Calculated properties

cubic perovskite TiSrO3, ε_[110] = -1.2%, uniaxial / MACE-MPA-0 (machine-learned potential) / volume: 12.2 Å3/atom; vs experimental value: unstrained TiSrO3 (Pm-3m): volume = 11.85 Å³/atom (diffraction)
Bi3Ga2In (No. 156), (0001) in-plane biaxial strain of -0.8% / SevenNet-l3i5 (machine-learned potential) / volume: 35.3 Å3/atom
Ge5SSeTe3 (No. 8), ε_[010] = +1%, uniaxial / PET-OMat-S (machine-learned potential) / volume: 26.2 Å3/atom
cubic perovskite WSrO3 / PET-OMAD-S (machine-learned potential) / volume: 12.5 Å3/atom
ZnCd3S4 (Pm), P1 order with 42% unlike pairs / MACE-MPA-0 (machine-learned potential) / volume: 24.6 Å3/atom
In2GaAs3 (I-4m2) / DFT (PBEsol) / volume: 26.3 Å3/atom
InNi2Nb (No. 123) / DFT (PBE) / volume: 15.5 Å3/atom
tetragonal BiOCl (No. 129) / DFT-LDA / volume: 17.7 Å3/atom; vs experimental value: volume = 18.59 Å³/atom (diffraction)
fcc K / SevenNet-l3i5 (machine-learned potential) / volume: 75.0 Å3/atom; vs experimental value: K (Im-3m): volume = 72.23 Å³/atom (78 K, diffraction)
Hf3SiO8 (No. 71) / PET-OMat-S (machine-learned potential) / volume: 11.5 Å3/atom
ScHfZr3AlN2 (P3m1) / SevenNet-0 (machine-learned potential) / volume: 17.7 Å3/atom
GeSi2N4 (No. 6), (001) in-plane biaxial strain of +3% / GFN1-xTB (tight binding) / volume: 12.2 Å3/atom
Pb2BiLiO6 (No. 146), (0001) in-plane biaxial strain of -0.5% / DFT (PBEsol) / volume: 13.9 Å3/atom
GeCdZn4O6 (Cm) / SevenNet-l3i5 (machine-learned potential) / volume: 13.7 Å3/atom
Ge2BiSbTe5 (P1), P1 order with 33% unlike pairs / DFT (PBE) / volume: 32.8 Å3/atom
InB3N2As2 (No. 160) / PET-OMat-S (machine-learned potential) / volume: 12.6 Å3/atom